Na3PO4 (R3c, rhombohedral) was studied in r2SCAN, where its theoretical density equals 2.71 g cm⁻³, its E_compound − E_competing phases equals 29 meV per atom and its E_coh equals 4.59 eV per atom. When Na3PO4 (P-421c) is measured, the cohesive energy is 3550.7 kJ/mol, or 4.6 eV per atom (enthalpy of atomisation at 298 K).
RuIr2 (P63/mmc) was studied in r2SCAN, where its net magnetic moment μ equals 0.00 Bohr magnetons per atom.
SrTaAsS (P6_3mc, hexagonal) was studied in r2SCAN, where its bulk modulus B equals 97 GPa.
Sm2Bi4O9 (Ibam, orthorhombic) was studied in r2SCAN, where its formation energy per atom equals -2.11 eV per atom.
CrOBr (Pmmn, orthorhombic) (compare: mixture) was studied in PBE, where its DFT-PBE atomic volume equals 19.95 Å^3/atom, its ΔEf (PBE) equals -1.398 eV per atom and its maximum atomic magnetic moment (PBE) equals 2.42 μB. As measured, it has a volume of 17.40 Å³/atom (diffraction).
ScOF (Pca2_1, orthorhombic) was studied in DD-r2SCANH, where its calculated Eg equals 7.81 eV.
Within VASP (RPBE), Pd/Re/Ru(0001) under −0.2% strain at 190 °C is found to have a minimum site-exchange energy with the second layer of 1.60 eV, a ΔE for CO adsorption of -0.801 eV, an atop M–CO stretch frequency of 387 cm^-1 and a ν(C–O) of atop CO of 2055 cm^-1.
AcPt3S4 (Pm-3n) was studied in r2SCAN+rVV10, where its theoretical density equals 10.02 g cm⁻³, its E_compound − E_competing phases equals 70 meV per atom, its E_coh equals 5.37 eV per atom and its density of states at the Fermi level equals 0.44 per eV per atom.